Calculated properties

GGA-PBE predicts that Sb in Pm-3m (at 2 GPa) has a unit-cell edge length a of 3.067 Å, a theoretical density of 7.006 g cm⁻³, an average nearest-neighbor distance of 3.067 Å, a shortest bond length from Sb to its first coordination sphere of 3.067 Å, a largest Sb–ligand distance in the first coordination shell of 3.067 Å and a volumetric strain of -3.395 %. Measurements on Sb (Pm-3m) at ambient pressure find a = 3.16 Å (diffraction). Measurements on Sb (R-3m) at ambient pressure find a density of 6.69 g/cm³ (300 K).
GGA-PBEsol predicts that Ni$_{3}$Pt$_{3}$Fe$_{2}$ in No. 47 has a unit-cell edge length a of 3.631 Å, a b-axis lattice constant of 3.734 Å, a unit-cell parameter c of 7.419 Å, a theoretical density of 14.41 g cm⁻³ and an average nearest-neighbor distance of 2.557 Å.
GGA-PBE predicts that ordered Cd$_{0.5}$Hg$_{0.5}$Se in No. 156 has a unit-cell edge length a of 4.413 Å, a unit-cell parameter c of 7.202 Å, a theoretical density of 6.439 g cm⁻³, an average nearest-neighbor distance of 2.698 Å, a shortest bond length from Se to its first coordination sphere of 2.691 Å and a largest Se–ligand distance in the first coordination shell of 2.718 Å.
GGA-PBE gives Mn$_{3}$Nd$_{3}$Sb$_{4}$ in No. 43 a unit-cell edge length a of 14.08 Å, a b-axis lattice constant of 14.18 Å and a unit-cell parameter c of 9.936 Å.
r²SCAN+D3(BJ) predicts that Pt$_{3}$TiSe$_{8}$ in No. 12 (-1.2% (100) biaxial strain) has a unit-cell edge length a of 23.52 Å, a b-axis lattice constant of 3.643 Å, a unit-cell parameter c of 6.266 Å, a theoretical density of 8.097 g cm⁻³, an average nearest-neighbor distance of 2.514 Å and a shortest bond length from Ti to its first coordination sphere of 2.567 Å.
GGA-PBE gives TiTa3NbC5 in Imm2 a unit-cell edge length a of 3.155 Å, a b-axis lattice constant of 4.444 Å, a unit-cell parameter c of 15.76 Å, a theoretical density of 11.18 g cm⁻³, an average nearest-neighbor distance of 2.213 Å and a shortest bond length from Ta to its first coordination sphere of 2.210 Å.
GGA-PBE predicts that Cu2Sb in P4/nmm (-0.75% biaxial strain in the (001) plane) has a unit-cell edge length a of 4.002 Å, a unit-cell parameter c of 6.184 Å, a theoretical density of 8.344 g cm⁻³, an average nearest-neighbor distance of 2.616 Å, a shortest bond length from Sb to its first coordination sphere of 2.674 Å and a largest Sb–ligand distance in the first coordination shell of 2.839 Å. Experimentally, unstrained Cu2Sb (Cu2Sb type, P4/nmm) has a = 3.99, c = 6.09 Å. Experimentally, unstrained Cu2Sb (cuprostibite, P4/nmm) has a density of 8.42 g/cm³ (calculated from cell, natural mineral, X-ray).
GGA-PBEsol gives AlGa$_{2}$YP$_{4}$ in No. 8 (at a pressure of 1.5 GPa) a unit-cell edge length a of 13.38 Å, a b-axis lattice constant of 3.918 Å, a unit-cell parameter c of 6.830 Å, a theoretical density of 3.561 g cm⁻³, an average nearest-neighbor distance of 2.385 Å and a mean distance between the yttrium site and the 4 closest atoms of 2.632 Å.
PBE+U gives Pd$_{3}$MnO$_{4}$ in No. 223 a unit-cell edge length a of 5.767 Å.
r²SCAN gives cesium hexachlorobismuthate(III) (Cs$_{3}$BiCl$_{6}$) in No. 225 a unit-cell edge length a of 11.86 Å, a theoretical density of 3.265 g cm⁻³ and an average nearest-neighbor distance of 3.054 Å. Experimentally, Cs3BiCl6 (C2/c) has a density of 3.64 g/cm³ (298 K).
GGA-PBEsol gives cobalt fluoride (CoF$_{2}$) in No. 136 (+1.6% (001) biaxial strain) a unit-cell edge length a of 4.689 Å, a unit-cell parameter c of 3.142 Å, a theoretical density of 4.659 g cm⁻³, an average nearest-neighbor distance of 2.005 Å, a shortest bond length from Co to its first coordination sphere of 2.005 Å and a largest Co–ligand distance in the first coordination shell of 2.046 Å. In the lab, unstrained CoF2 (P42/mnm) shows a density of 4.43 g/cm³. In the lab, unstrained CoF2 (rutile, P42/mnm) shows a = 4.7, c = 3.19 Å.
GGA-PBE gives TiZrHfN$_{3}$ in No. 156 (-0.75% (0001) biaxial strain) a unit-cell edge length a of 3.145 Å, a unit-cell parameter c of 7.760 Å, a theoretical density of 8.986 g cm⁻³, an average nearest-neighbor distance of 2.205 Å, a shortest bond length from Zr to its first coordination sphere of 2.265 Å and a largest Zr–ligand distance in the first coordination shell of 2.301 Å.
PBE+D3(BJ) gives ScTaCl8 in P2 a unit-cell edge length a of 6.120 Å, a unit-cell parameter c of 6.223 Å, a theoretical density of 3.203 g cm⁻³, an average nearest-neighbor distance of 2.342 Å, a β (conventional cell) of 107.5 ° and a shortest bond length from Ta to its first coordination sphere of 2.258 Å.
r²SCAN gives Ta$_{2}$HfC$_{3}$ in No. 164 a unit-cell edge length a of 3.196 Å, a unit-cell parameter c of 7.818 Å, a theoretical density of 13.84 g cm⁻³ and an average nearest-neighbor distance of 2.250 Å.
GGA-PBE gives Mn$_{2}$TiP$_{12}$ in No. 15 a unit-cell edge length a of 16.04 Å, a b-axis lattice constant of 5.799 Å, a unit-cell parameter c of 10.65 Å and a β (conventional cell) of 115.2 °.
GGA-PBEsol predicts that SnHfO$_{4}$ in No. 115 has a unit-cell edge length a of 3.559 Å, a unit-cell parameter c of 5.313 Å, a theoretical density of 8.911 g cm⁻³, an average nearest-neighbor distance of 2.036 Å, a shortest bond length from O to its first coordination sphere of 2.026 Å and a largest O–ligand distance in the first coordination shell of 2.046 Å.